| compound | symmetry | case | measured | functional | remark | result |
|---|---|---|---|---|---|---|
| monoclinic HfZrO4 | C2/m | - | - | r2SCAN | - | bulk modulus B 177 GPa |
| Ta3Co2PtAu | Cmmm | - | - | r2SCAN | - | maximum local moment m_max 1.73 μ_B; Js 0.00 T; modulus of the electron spin polarization P(EF) 0.00 %; energy of the lowest non-ferromagnetic order relative to the ferromagnetic state -8 meV per magnetic atom |
| CuGeB6 | Cmce | - | - | DD-RSH-CAM with spin-orbit coupling | - | calculated VBM–CBM gap 1.78 eV |
| tetragonal KRh4Ga2Bi2 | P4/mmm | - | - | r2SCAN | - | volumetric mass density 8.97 g/cm^3; cohesion energy 4.13 eV/atom; density of states at the Fermi level 0.366 per eV per atom |
| PbSi3C4 | P-43m | - | - | HSE06 | - | calculated minimum direct band gap 2.93 eV |
| triclinic Sr12Ta7ReO32 | P1 | - | - | HSE06 | the magnetic order is undecided | maximum local moment m_max 0.83 μ_B; Js 0.03 T |
| orthorhombic HgBe2Se3 | C2221 | - | - | DD-r2SCANH with spin-orbit coupling | - | calculated VBM–CBM gap 2.62 eV |
| K2Zr3Pd9P7 | P-6 | - | - | r2SCAN | - | calculated VBM–CBM gap 0.00 eV |
| monoclinic GdY2Sc3O6(O2)3 | Cm | - | - | r2SCAN | - | mean atomic volume 11.8 A^3/atom |
| orthorhombic Cs2SnF4 | Cmcm | - | - | HSE06 | - | calculated minimum direct band gap 2.74 eV; bandgap calculated with spin–orbit coupling (SOC) 2.70 eV |
| trigonal Y10Hf13N24 | P-3m1 | - | - | r2SCAN | - | bulk modulus B 222 GPa |
| orthorhombic MnMoO4 | Cmcm | (011) surface plane | - | r2SCAN | - | surface formation energy 0.40 J/m2 |
| orthorhombic CdSnAs2 | Pbam | - | CdSnAs2 (chalcopyrite, I-42d): band gap 0.26 eV (0 K) | r2SCAN+rVV10 | - | calculated minimum direct band gap 0.13 eV |
| monoclinic Gd2O3 | - | - | bulk modulus 114 GPa (powder, sonic resonance) | r2SCAN | - | bulk modulus B 146 GPa |
| tetragonal BaLa2Mn2O7 | I4/mmm | - | - | r2SCAN | - | bulk modulus B 159 GPa |
| monoclinic Mg2PaN3 | C2/m | (131) surface plane | - | r2SCAN | - | E_vac − E_VBM 3.59 eV |
| triclinic Ca5Zn7Mo6O30 | P-1 | - | - | r2SCAN | - | energy gain on self-trapping of an excess electron 1.14 eV; electron polaron level below the CBM 2.29 eV; self-trapping energy of a metal- or metalloid-centered electron polaron 1.14 eV |
| monoclinic TiSi17N24 | Pm | (10-1) surface plane | - | r2SCAN | may be polar | surface formation energy 2.04 J/m2 |
| monoclinic AgMgInSe3 | Cm | - | - | DD-RSH-CAM with spin-orbit coupling | - | calculated bandgap difference (lowest direct − fundamental, DD-RSH-CAM) 0.02 eV |
| trigonal Ra3Pb6Te2Se7 | P-31m | - | - | r2SCAN+rVV10 | - | G-modulus 24 GPa; Young's modulus 61 GPa |
| monoclinic LiCrV4O12 | C2/c | - | - | r2SCAN+U | - | overpotential for water oxidation to O₂ 0.47 V; free energy change from *OH to *O 1.21 eV; OH adsorption free energy 1.20 eV |
| Ti2V3CrB2C4 | Pmmn | - | - | r2SCAN | - | volumetric mass density 5.56 g/cm^3; ΔE vs. competing phases 24 meV per atom; cohesion energy 6.55 eV/atom; density of states at the Fermi level 0.40 per eV per atom |
| Li4Ho3ScTe8 | R-3m | - | - | HSE06 | 4f levels left out | bandgap calculated with spin–orbit coupling (SOC) 1.14 eV |
| trigonal Ca2Sc2O5 | P-3m1 | - | - | r2SCAN+rVV10 | - | G-modulus 55 GPa; Young's modulus 141 GPa |